DFT results

tetragonal YZr2Pt3 in P4/mmm was studied in r2SCAN meta-GGA, where its density of electronic states g(E) within roughly 0.4 eV on either side of the Fermi level equals 0.748 states/eV per atom and its highest Γ-point phonon frequency of the simulation cell equals 203.3 cm^-1.
K2NaH2F in Cmcm was studied in r2SCAN meta-GGA, where its formation energy per atom equals -1.1 eV/atom.
Within evGW0@PBEsol, cubic Rb2KIrO6 in Fm-3m is found to have an onset energy of strong light absorption (abs. coeff. 10/μm) of 3.013 eV, a reflectance at 589 nm of 20.06 %, an index of refraction n for 589 nm light of 2.622, a k (589 nm) of 0.001, an index of refraction n for 193 nm light of 1.351 and a k (193 nm) of 0.000.
LiTlO in R-3m was studied in r²SCAN+D3(BJ), where its cell volume per atom equals 15 Å³/atom.
Within HSE06 hybrid DFT, tetragonal ordered In0.2Al0.8Sb in I-4m2 is found to have a calculated energy band gap of 1.7 eV.
Within PET-OMat-S (machine-learned potential), tetragonal OsGaTl in I4mm is found to have a modulus of rigidity (Hill average) of 39.15 GPa, an aggregate Young's modulus Y (VRH) of 101.7 GPa, a C11 of 163.2 GPa, a C12 of 95.94 GPa, a C13 of 37.07 GPa and a C33 of 122.0 GPa.
Within DFT (PBEsol), orthorhombic Ge3Pb3C2 in Pmm2 is found to have a cell volume per atom of 21 Å³/atom.
Within HSE06 hybrid DFT, monoclinic ordered In0.25Ga0.25Al0.5Sb0.5As0.5 in Cm (+3.6% strain applied along the [010] axis) (remark: without LO-TO splitting) is found to have a highest phonon wavenumber at q = 0 (without LO–TO splitting) of 338 cm^-1.
Within DFT (PBEsol), orthorhombic IrAlS in Pmn21 (remark: doubtful) is found to have a relative permittivity εr (electronic contribution, averaged over directions) of 18.03, a lattice thermal conductivity (κxx + κyy + κzz)/3 at 300 K of 23.32 W/m·K, an average lattice thermal conductivity of the isotopically pure crystal at 300 K of 23.61 W/m·K and a static refractive index n(0) averaged over directions of 4.247.
trigonal Se in P3121 (-2% biaxial strain in the (10-10) plane) was studied in r²SCAN+D4, where its cell volume per atom equals 27 Å³/atom. Experimentally, unstrained Se (P3121) has a volume of 27.26 Å³/atom (diffraction).
orthorhombic ordered Ga0.2In0.8As in Imm2 was studied in GW (G0W0 from r²SCAN), where its calculated energy band gap equals 0.5 eV. When Ga0.2In0.8As (alloy, F-43m) is measured, the band gap is 0.51 eV (film, 300 K, direct, epitaxial single crystal on (100) GaAs, n = 1e17 to 1e18 cm-3, electroreflectance).
NaScS2O8 in P-3m1 was studied in DFT (PBEsol), where its cell volume per atom equals 13 Å³/atom.
NbMoAl10 in P312 was studied in PET-OMat-S (machine-learned potential), where its cell volume per atom equals 16 Å³/atom.
Within DFT-LDA, rhombohedral Nb2Ru3Sn2 in R3m is found to have a formation energy per atom of -0.3 eV/atom.
chernovite (YAsO4) was studied in HSE06 hybrid DFT, where its calculated energy band gap equals 6.0 eV.
monoclinic Rb2BaCd2O4 in C2/m was studied in DD-RSH-CAM, where its calculated energy band gap equals 4.2 eV.
orthorhombic ordered Cd0.5Hg0.25Zn0.25S0.25Te0.75 in Amm2 was studied in PBEsol+U, where its cell volume per atom equals 30 Å³/atom.
Within SevenNet-l3i5 (machine-learned potential), orthorhombic CsKPt3Se4 in Fmm2 is found to have an incompressibility of 16 GPa.
trigonal In2GaTeSe2 in P3m1 was studied in r²SCAN+SOC (remark: doubtful: the gap is so narrow that the bands may be inverted), where its electron effective mass equals 0.12 m_0.
orthorhombic TaVW2 in Imm2 (fixed TaNbW2 cell) was studied in DFT-LDA, where its density of electronic states g(E) within roughly 0.2 eV on either side of the Fermi level equals 0.856 states/eV per atom and its mean carrier speed at the Fermi energy equals 4.472 10⁵ m/s.
Within rev-vdW-DF2, tetragonal ordered Hf0.5Zr0.5Rh3 in P4/mmm (remark: doubtful: it includes the strain energy of another functional's geometry) is found to have a formation energy per atom of -0.7 eV/atom.
tetragonal Co4Al3Ge in P4/mmm was studied in PBEsol+SOC, where its net magnetic moment μ equals 0.2 μ_B/atom.
Within mBEEF, BeInAlSe2S2 in C2 is found to have an E_mix (ref. BeInAlSe4 and BeInAlS4, both I-4) of 5.179 meV atom⁻¹.
Within MACE-MPA-0 (machine-learned potential), monoclinic LaGaAl in C2/m is found to have a modulus of rigidity (Hill average) of 31.19 GPa, an aggregate Young's modulus Y (VRH) of 79.46 GPa, a VRH Poisson's ratio of 0.274, a polycrystalline P-wave velocity of 4.250 km s⁻¹, a S-wave velocity of the polycrystalline material of 2.373 km s⁻¹ and a Debye characteristic temperature from elastic data of 274.4 K.
Within r²SCAN+D3(BJ), trigonal Mg2Al2S3Te2 in P-3m1 (remark: without LO-TO splitting) is found to have a highest phonon wavenumber at q = 0 (without LO–TO splitting) of 576 cm^-1.
Within HSE06+D3, trigonal BiSBr in P3m1 is found to have a lowest Γ-point phonon frequency excluding acoustic modes (imaginary reported as negative) of 70.90 cm^-1.
Heusler VFe2Si (at 7.5 gigapascals) was studied in DFT-LDA, where its calculated energy band gap equals 0.0 eV.
Within r2SCAN meta-GGA, TiAg in Pmma is found to have a volumetric mass density of 7.539 g/cm3, a mean distance to the closest neighbouring atom of 2.863 Å, a lattice parameter a of 4.661 Å, a unit cell dimension b of 2.902 Å, a unit-cell parameter c of 5.072 Å and a ⟨dNN⟩ (Ag site, 12-fold coordination) of 2.894 Å.
Within r2SCAN meta-GGA, ZnScGaSe2STe in P1 is found to have an average distance d_avg from S to the 3 nearest atoms of 2.371 Å.
orthorhombic ordered Mg0.75Cd0.25O in Pmmm (+1.5% strain applied along the [100] axis) was studied in r2SCAN meta-GGA, where its cell volume per atom equals 10 Å³/atom.
tetragonal AuAgSn4 in P4/mmm was studied in r2SCAN meta-GGA, where its cell volume per atom equals 25 Å³/atom.
Within HISS, Y2Pt2In in Immm is found to have a cell volume per atom of 22 Å³/atom.